Calculated properties

Within SevenNet-l3i5 (machine-learned potential), Rb₂TiBr₅ [P4/mmm] is found to have a V/N of 38.7 A^3/atom. Within vdW-DF, Li₂CaMgCl₆ [R3] is found to have a V/N of 23.3 A^3/atom. Y₅InN₆ [P2/m] was studied in TPSS, where its V/N equals 14.4 A^3/atom. Within PET-MAD-S 1.6+D3(BJ) (machine-learned potential), CO₂ [Pbcn] is found to have a V/N of 14.5 A^3/atom. As measured, CO2 (Pa-3) has a volume of 14.82 Å³/atom (150 K, diffraction). Within HSE06+D3(BJ), C₆N₆O₃ [P2₁/c] (at p = 4 GPa) is found to have a V/N of 11.0 A^3/atom. Experiment gives C6N6O3 (P21/c) at ambient pressure a volume of 13.90 Å³/atom (293 K, diffraction). Within PBEsol, Cu3BiSe4 [C2/m] is found to have a V/N of 19.8 A^3/atom. Tl₂IrBr₅ [P4/mmm] was studied in PBEsol, where its V/N equals 31.4 A^3/atom. Within PBEsol, Y₄Si₅Ge [C2/m] is found to have a V/N of 19.6 A^3/atom. Within SCAN+rVV10, Sn3GePb10 [R3m] is found to have a V/N of 37.5 A^3/atom. W2CoAl3 [R-3m] (+1.5% biaxial strain in the (0001) plane) was studied in PBEsol, where its V/N equals 13.8 A^3/atom. C₈H₈OS₂ [P1̄] (ε_biax = +1.5% in the (001) plane) was studied in MACE-MPA-0+D3(BJ) (machine-learned potential) (remark: doubtful: it relaxed to a cell whose proportions differ from the given one's by over 8%), where its V/N equals 11.3 A^3/atom. Experiment gives unstrained C8H8OS2 (P-1) a volume of 10.56 Å³/atom (123 K, diffraction). MnFe4Co2Pt [I4/mmm] was studied in PBEsol, where its V/N equals 11.9 A^3/atom.